Simulation summary

WO3 in Pm-3m, +0.8% uniaxial strain along [001] / PBEsol / mean atomic volume 14 Å^3/atom; vs observed: unstrained WO3 (P21/c): volume = 13.24 Å³/atom (diffraction)
ZnGeN2 in #156, lattice fixed to that of ZnSiN2 / revPBE+D3(BJ) / elastic modulus C44 29.76 GPa / Hill-averaged Poisson ratio 0.393 / longitudinal wave velocity of the polycrystalline aggregate 7.070 km s⁻¹ / shear sound speed (polycrystalline) 2.969 km s⁻¹ / ΘD (elastic) 458.1 K